When Ni2SnSb (space group P-6m2) is calculated with r2SCAN, the n(Ni 3d) per atom summed over filled states is 8.9, the Ni 3d-band center vs. EF (occupied states) is -2.16 eV, the n(Sn 5s) per atom summed over filled states is 1.5, the Sn 5s-band center vs. EF (occupied states) is -7.60 eV, the n(Sn 5p) per atom summed over filled states is 2.7 and the Sn 5p-band center vs. EF (occupied states) is -3.54 eV.
We ran r2SCAN on La3Rh9GeB2 (space group #164) and found that its ρλ along the worst axis is 21.6 ×10⁻¹⁶ Ω m².
When Li4Fe3TeO12 (space group #3) is calculated with r²SCAN+U, the electron effective mass for density of states calculations is 12 m_e, the conduction-band effective DOS at 300 K is 9.9e+20 cm^-3, the energy distance to the next-lowest conduction band with the same spin orientation is 0.03 eV, the mh is 11 m_e, the hole DOS effective mass is 9.7 m_e and the VB effective density of states at 300 K is 7.5e+20 cm^-3.
When HfIrPt (space group #63) is calculated with r2SCAN, the ρλ along the worst axis is 14.5 ×10⁻¹⁶ Ω m².
We ran r²SCAN+rVV10 on C5H3ClCuNS (space group P21/c) and found that its calculated min. direct gap is 1.42 eV.
We ran r2SCAN on CuNi4InSe8 (space group #216) and found that its average Bader volume of Cu is 15.9 Å3, its average Bader volume of Ni is 11.0 Å3, its average Bader volume of In is 20.3 Å3 and its average Bader volume of Se is 24.8 Å3.
We ran r2SCAN on RbTh2(PO4)3 (space group #15) and found that its 44 component of the elastic stiffness tensor in Voigt notation is 47.3 GPa, its 55 component of the elastic stiffness tensor in Voigt notation is 51.4 GPa, its 66 component of the elastic stiffness tensor in Voigt notation is 32.3 GPa, its 15 component of the elastic stiffness tensor in Voigt notation is 2.7 GPa, its 25 component of the elastic stiffness tensor in Voigt notation is 7.3 GPa and its 35 component of the elastic stiffness tensor in Voigt notation is 0.2 GPa.
When BaMgAg2 (space group Pmmn) is calculated with r2SCAN, the density of states at the Fermi level is 0.54 per eV per atom.
We ran r²SCAN+rVV10 on C18H12CuKN2O2 (space group #2) and found that its magnitude of CQ(Cu) is 33.5 MHz and its highest Cu NQR frequency is 17.9 MHz.
We ran r2SCAN on La2AgIn3 (space group #25) and found that its ρλ along the worst axis is 44.8 ×10⁻¹⁶ Ω m² and its spin polarization of the current is -17 %.
When LaRhGa (space group #129) is calculated with r2SCAN, the density of states at the Fermi level is 0.81 per eV per atom.
When YMgPd2 (space group #123) is calculated with r2SCAN, the Mg–Pd nearest-neighbor distance is 2.81 Å and the Y–Pd nearest-neighbor distance is 2.99 Å.
We ran r²SCAN+rVV10 on LaYS3 (space group #11) and found that its 44 component of the elastic stiffness tensor in Voigt notation is 42.1 GPa, its 55 component of the elastic stiffness tensor in Voigt notation is 30.1 GPa, its 66 component of the elastic stiffness tensor in Voigt notation is 31.5 GPa, its 15 component of the elastic stiffness tensor in Voigt notation is 2.0 GPa, its 25 component of the elastic stiffness tensor in Voigt notation is 4.5 GPa and its 35 component of the elastic stiffness tensor in Voigt notation is 2.4 GPa.
When BaRhPtGe2 (space group #119) is calculated with r2SCAN, the ΔHf is -0.8 eV per atom.
When Cs2RbPu3F12 (space group #166) is calculated with r²SCAN+U, the ΔHf is -3.7 eV per atom.
We ran r2SCAN on W2MoCoB3 (space group Cmcm) and found that its plasma frequency is 3.09 eV, its root-mean-square Fermi velocity is 2.91 ×10⁵ m/s, its resistivity–mean free path product (ρλ) is 17.0 ×10⁻¹⁶ Ω m², its minimum plasma energy ħω_p is 2.74 eV, its ħω_p (max) is 3.38 eV and its ρλ product along the best axis is 14.2 ×10⁻¹⁶ Ω m².
We ran r²SCAN+rVV10 on Np(IO3)4 (space group #86) and found that its Js is 0.14 T.
When YMg3Al8 (space group P3m1) is calculated with r2SCAN, the ε2^inter(0.5 eV) is 199, the ε2^inter(0.75 eV) is 130, the ε2^inter(1 eV) is 73, the ε2^inter(1.25 eV) is 55, the ε2^inter(1.5 eV) is 44 and the ε2^inter(2 eV) is 28.
We ran r2SCAN on Ba2Zn4Ge3Bi (space group #115) and found that its ΔHf is -0.4 eV per atom.
When Ba5(BO3)3(CN) (space group #20) is calculated with r2SCAN, the n(O 2p) per atom summed over filled states is 5.2, the oxygen 2p band centre (filled states only, valence band top at zero) is -2.25 eV, the n(N 2p) per atom summed over filled states is 3.7 and the nitrogen 2p band centre (filled states only, valence band top at zero) is -4.17 eV.
We ran r2SCAN on Hf2FeP (space group #11) and found that its magnitude of the Fe spin magnetic moment with spin-orbit coupling is 1.87 Bohr magnetons.
When BaGa4Se7 (space group Pc) is calculated with r²SCAN+rVV10, the mean atomic volume is 26 Å³ per atom. Experiment gives BaGa4Se7 (Pc) a volume of 26.01 Å³/atom (93 K, diffraction).
When Ag2FeSnSe4 (space group #31) is calculated with r²SCAN+rVV10, the hole effective mass along the a axis is 1.2 m_e and the c-axis hole mass mh,c is 1.3 m_e.
We ran r2SCAN on Sc2ZrAgO (space group #123) (remark: metallic, and in good metals electrons carry most of the heat) and found that its bulk modulus divided by modulus of rigidity is 1.57, its compressional wave velocity is 6.20 km s⁻¹, its shear wave velocity is 3.64 km s⁻¹, its mean sound velocity vm is 4.04 km s⁻¹, its Debye temperature TD is 467 K and its κph,min is 1.1 W/(m K).
When Pt2MnIn (space group #139) is calculated with r2SCAN, the ε2^inter(0.5 eV) is 17, the ε2^inter(0.75 eV) is 21, the ε2^inter(1 eV) is 22, the ε2^inter(1.25 eV) is 19, the ε2^inter(1.5 eV) is 18 and the ε2^inter(2 eV) is 16.
When BaSr2MnO5 (space group I4/mcm) is calculated with r²SCAN+U, the total magnetic moment per atom is 0.0 μB per atom.
We ran r2SCAN on Hf4AuGeC2 (space group #187) and found that its mean atomic volume is 16 Å³ per atom.
We ran r2SCAN on Y2Pd2In (space group #15) and found that its plasma frequency is 3.19 eV, its root-mean-square Fermi velocity is 3.97 ×10⁵ m/s, its resistivity–mean free path product (ρλ) is 20.3 ×10⁻¹⁶ Ω m², its minimum plasma energy ħω_p is 2.56 eV, its ħω_p (max) is 3.70 eV and its ρλ product along the best axis is 15.3 ×10⁻¹⁶ Ω m².
We ran r2SCAN on Nb8Mo (space group #139) and found that its spectral extent of optical hyperbolicity is 0.00 eV and its mean interband ε″ (800–2500 nm) is 22.
We ran r2SCAN on Ni2ZnGa2 (space group #127) and found that its mean atomic volume is 13 Å³ per atom.
We ran r2SCAN on Y2RhSbO7 (space group Imma) and found that its mean atomic volume is 12 Å³ per atom.
When Y6SeS5 (space group C2/m) is calculated with r2SCAN, the 46 component of the elastic stiffness tensor in Voigt notation is 35.3 GPa.